First-principles data

[PBEsol] Ti3NiPd2Ge3 [Amm2]: density of states within about 0.4 eV of the Fermi level = 0.660 states/eV per atom, shear modulus (Hill average) = 76.09 GPa, Young's modulus (Hill average) = 198.7 GPa, highest zone-centre vibration of the computed cell = 286.5 cm⁻¹, energy of mixing from TiPdGe and TiNiGe in the P-62m structure = 2.221 meV/atom, Poisson's ratio (Hill average) = 0.306
[HSE06] tetragonal SnAl₂ZnN₄ [I4̄]: mean electron effective mass = 0.24 m_e
[r²SCAN] tetragonal ZnK₂O₂ [I4/mmm]: formation energy = -1.46 eV/atom
[rVV10] trigonal SnHf₂S₆ [P3̄m1], at a pressure of 0.5 GPa (remark: without LO-TO splitting): highest zone-center phonon frequency = 342 cm-1
[AM05] Zn2SnGeP4 [I-4]: volume = 21.3 Å³/atom
[r²SCAN] InAl2GaP2Sb2 [Pm], on the lattice of InAl2GaAs2Sb2 (remark: without LO-TO splitting): highest zone-center phonon frequency = 401 cm-1
[HSE06] rhombohedral SnTi₂C [R3m], cell parameters taken from Ti₂GaC: lowest optical phonon at the zone centre (negative if imaginary) = 120.6 cm⁻¹
[r²SCAN] tetragonal Zn₃PdRh₂ [P4/mmm]: formation energy = -0.52 eV/atom
[vdW-DF3-opt2] cyclohexaselenium (Se): volume = 26.0 Å³/atom; vs experimental value: volume = 27.51 Å³/atom (diffraction)
[r²SCAN] trigonal SnZrHfTe₆ [P312]: calculated band gap = 0.00 eV
[PET-MAD-S 1.6 (machine-learned potential)] hexagonal ordered LaCl₁.₅I₁.₅ [P6̄]: lowest optical phonon at the zone centre (negative if imaginary) = 65.44 cm⁻¹
[r2SCAN+D3(BJ)] tetragonal RaLi₂SiS₄ [I4̄2m]: calculated smallest direct gap = 3.228 eV
[r²SCAN] monoclinic Bi₃SbO₂S₄ [Cm]: static dielectric constant = 90.5
[r²SCAN] cubic InSrF₆ [Fm3̄m] (remark: without LO-TO splitting): highest zone-center phonon frequency = 517 cm-1
[PBEsol] orthorhombic ZrBiCuS₄ [Imma], at a pressure of 1 GPa: volume = 21.3 Å³/atom
[HSE06] MgSiO3 [R-3], on the lattice of MgGeO3: calculated band gap = 6.49 eV; vs experimental value: unstrained MgSiO3 (enstatite, Pbca): band gap = 8.8 eV (300 K, normal-incidence specular reflectance)